Simulation summary

| Formula | Space group | Functional | Volume [Å³ per atom] | experiment |
|---|---|---|---|---|
| orthorhombic arsenic(III) oxide | Pna21 | DFT-r2SCAN | 17 | As2O3 (P21/c): volume = 16.25 Å³/atom (100 K, diffraction) |
| KIr2Si2 | I4/mmm | DFT-r2SCAN | 19 | - |